Formula & Symmetry & System & Functional & Remark & Result & experimental value \\
\hline
orthorhombic Y₂ScAlN₄ & Pmm2 & - & r²SCAN & - & hole effective mass mh* harmonically averaged over directions 0.381 m_e & - \\
tetragonal BeZnSi₂As₄ & I4̄2m & - & PBEsol & - & V/N 20 Å3/atom & - \\
orthorhombic MoNb₂WSe₈ & Pmm2 & - & rev-vdW-DF2 & - & V/N 21 Å3/atom & - \\
tetragonal CoNiCuAl & P4mm & - & rev-vdW-DF2 & - & electronic DOS in a window of about ±0.2 eV centered on the Fermi energy 0.901 states/eV per atom; average band velocity magnitude at EF 2.416 10⁵ m/s; DOS spin polarization near EF -52.79 %; largest local spin magnetic moment μ_spin 1.443 μB & - \\
hexagonal Ti₆FeGa₂ & P6̄2m & - & MACE-MPA-0 (machine-learned potential) & - & ΔHf -0.3 eV atom⁻¹ & - \\
rhombohedral Ru₃PtAl₄ & R3̄m & (0001) plane strained biaxially by -1.5% & r²SCAN & - & lattice parameter a 4.164 Å; c 20.97 Å; crystal density 9.588 g/cm³; mean nearest-neighbor separation 2.533 Å; shortest Ru–X distance (X in the first shell) 2.519 Å; distance from ruthenium to the furthest atom in its first coordination sphere 3.004 Å & - \\
orthorhombic Au₂Cu & Cmcm & (001) plane strained biaxially by +1% & PBEsol & - & electronic DOS in a window of about ±0.2 eV centered on the Fermi energy 0.283 states/eV per atom; strain energy 1.257 meV/atom; average in-plane stress (σxx + σyy)/2 (tensile > 0) 1.341 GPa & - \\
cubic CsKMoBr₆ & F4̄3m & - & PET-OMat-S (machine-learned potential) & - & ΔHf -1.3 eV atom⁻¹ & - \\
orthorhombic Ta₅VIrSb & Pmm2 & - & SevenNet-l3i5 (machine-learned potential) & - & ΔHf -0.2 eV atom⁻¹ & - \\
rhombohedral Ti₂SSeTe₂ & R3m & at the lattice parameters of Mo₂SSeTe₂ & GAM & - & electronic DOS in a window of about ±0.2 eV centered on the Fermi energy 0.912 states/eV per atom & - \\
Cu2ZnO4 & I41/a & +2.4% biaxial strain in the (001) plane, other dimensions held & PET-MAD-S 1.6 (machine-learned potential) & - & strain energy 11.43 meV/atom; average in-plane stress (σxx + σyy)/2 (tensile > 0) 7.498 GPa & - \\
CsLi2Br3 & P-4m2 & - & LDA & - & hole effective mass mh* harmonically averaged over directions 1.254 m_e; Hill shear modulus 9.62 GPa; Young's modulus E in the Hill approximation 25.39 GPa; second-order elastic constant C11 37.04 GPa; second-order elastic constant C12 13.68 GPa & - \\
tetragonal Al₂GeSe & I4̄2d & - & HSE06 & - & lattice parameter a 5.726 Å; c 11.59 Å; crystal density 3.595 g/cm³; mean nearest-neighbor separation 2.462 Å; shortest Ge–X distance (X in the first shell) 2.435 Å; distance from germanium to the furthest atom in its first coordination sphere 2.435 Å & - \\
monoclinic HfMo₂SnS₈ & P2/m & pressurized to 4 GPa & r²SCAN & - & electronic DOS in a window of about ±0.4 eV centered on the Fermi energy 0.282 states/eV per atom & - \\
rhombohedral Ca₂OsBiO₆ & R3̄ & (0001) plane strained biaxially by -3% & SevenNet-0 (machine-learned potential) & - & strain energy 17.71 meV/atom; average in-plane stress (σxx + σyy)/2 (tensile > 0) -6.758 GPa & - \\
tetragonal Pd₂Co₃Pt₂Ni & I4̄m2 & +1.5% equibiaxial strain in (100), other strain components zero & r²SCAN & - & total magnetic moment per atom 1.1 Bohr magnetons per atom & - \\
monoclinic AlNbO₄ & - & - & r2SCAN+D3(BJ) & - & calculated Eg^dir 4.279 eV & - \\
trigonal La₃Y₂LuO₉ & P3m1 & -2.25% equibiaxial strain in (101̄0), other strain components zero & SG4 & - & calculated Eg^dir 3.411 eV & - \\
rhombohedral AgTi₄ & R3̄m & - & PBEsol & - & electronic DOS in a window of about ±0.2 eV centered on the Fermi energy 1.333 states/eV per atom; Hill shear modulus 30.02 GPa; Young's modulus E in the Hill approximation 82.86 GPa; second-order elastic constant C11 175.4 GPa; second-order elastic constant C12 95.51 GPa; second-order elastic constant C13 69.98 GPa & - \\
Sn6NO & R-3 & - & PBEsol & - & V/N 21 Å3/atom & - \\
rhombohedral Ti₃S₅Se & R3 & - & HSE06 & - & calculated electronic band gap 0.5 eV & - \\
TaMoSi3C5 & P3m1 & - & r²SCAN & - & ΔHf 0.0 eV atom⁻¹ & - \\
C12H12S4 & P21/c & at 8 GPa & rVV10 & doubtful: the cell isn't fully relaxed & lowest q = 0 optical phonon frequency ν_opt (minus sign if imaginary) 37.11 cm⁻¹ & - \\
rhombohedral Ca₄Ni₄Si₃Ge & R3 & +4.5% equibiaxial strain in (0001), other strain components zero & HISS & - & electronic DOS in a window of about ±0.4 eV centered on the Fermi energy 0.246 states/eV per atom; strain energy 40.27 meV/atom; average in-plane stress (σxx + σyy)/2 (tensile > 0) 6.750 GPa & - \\
cubic MgPd₂Ag & F4̄3m & - & HSE06 & - & ΔHf -0.5 eV atom⁻¹ & - \\
trigonal FeSi₂C₆P₆ & P3̄1m & - & r2SCAN+rVV10 & - & V/N 18 Å3/atom & - \\
orthorhombic Hf₂B₃C & Imm2 & -1% uniaxial strain parallel to [010] & PET-OMat-S (machine-learned potential) & - & V/N 10 Å3/atom & - \\
LaMnSb2 & P4/nmm & - & PBEsol & - & electronic DOS in a window of about ±0.2 eV centered on the Fermi energy 0.983 states/eV per atom; largest local spin magnetic moment μ_spin 3.283 μB & - \\
orthorhombic HgSnS & Cmcm & pressurized to 1 GPa & r2SCAN+rVV10 & - & distance from mercury to the furthest atom in its first coordination sphere 2.916 Å; relative volume change -3.540 % & - \\
MgCu2-type PuAl₂ & - & - & rMS-RPBEl & not the ground state & ΔHf -0.4 eV atom⁻¹ & formation enthalpy = -142.3 kJ/mol (solution calorimetry) \\
rhombohedral ZrHgS₂ & R3̄m & - & PET-OMAD-S (machine-learned potential) & - & bulk elastic modulus 25 GPa & - \\
tetragonal BaF₂ & P4/nmm & -1% uniaxial strain parallel to [110] & r²SCAN & - & calculated Eg^dir 7.054 eV & unstrained BaF2 (Fm-3m): smallest direct gap = 11.0 eV (far-UV reflectance) \\